PBEsol run on rhombohedral InGa6N4As3 (R3m, no. 160), (0001) in-plane biaxial strain of -0.5% finished: mean atomic volume = 16 Å³ per atom
GFN1-xTB (tight binding) run on rhombohedral Ga7N5P2 (R3m, no. 160) finished: mean atomic volume = 16 Å³ per atom
LAK run on 3R-copper(I) aluminate, ε_[0001] = -1%, uniaxial finished: mean atomic volume = 10 Å³ per atom; vs experiment: unstrained CuAlO2 (R-3m): volume 10.04 Å³/atom (diffraction)
r2SCAN run on rhombohedral NiAg6 (R-3m, no. 166) finished: mean atomic volume = 16 Å³ per atom
PBEsol run on tetragonal SrNiGa3 (I4mm, no. 107) finished: mean atomic volume = 19 Å³ per atom
PBEsol run on Sr2Os4GeP3 (Amm2), at 12 GPa finished: mean atomic volume = 16 Å³ per atom
WC run on rhombohedral BiVF6 (R-3, no. 148) (remark: doubtful: it relaxed to a cell whose proportions differ from the given one's by over 8%) finished: mean atomic volume = 15 Å³ per atom
PET-MAD-S 1.6+D3(BJ) (machine-learned potential) run on monoclinic BaYLiTe3 (P21/m, no. 11) finished: mean atomic volume = 33 Å³ per atom
PET-OMat-S (machine-learned potential) run on tetragonal Ni2CuSn (P4/mmm, no. 123) finished: mean atomic volume = 13 Å³ per atom; vs experiment: Ni2CuSn (Fm-3m): volume 13.05 Å³/atom (diffraction)
PBEsol run on rhombohedral Hf3Fe4Sn (R-3m, no. 166) finished: mean atomic volume = 15 Å³ per atom
PBEsol run on monoclinic Y2In4O9 (Cm, no. 8), (001) in-plane biaxial strain of -1% finished: mean atomic volume = 13 Å³ per atom
PBEsol run on Hf2PtNiSi4 (Pm), +0.75% biaxial strain in the (001) plane finished: mean atomic volume = 15 Å³ per atom
r2SCAN run on ZnPb4S4Se (R3m) finished: mean atomic volume = 25 Å³ per atom
r2SCAN+D3(BJ) run on Zr2Pt2Se5Te3 (P3m1), +1.2% biaxial strain in the (0001) plane finished: mean atomic volume = 25 Å³ per atom
MACE-MPA-0 (machine-learned potential) run on orthorhombic TiNb4 (Fmmm, no. 69) finished: mean atomic volume = 18 Å³ per atom
r2SCAN+D3(BJ) run on monoclinic PdNb2S6 (C2/m, no. 12), at a pressure of 1 GPa finished: mean atomic volume = 19 Å³ per atom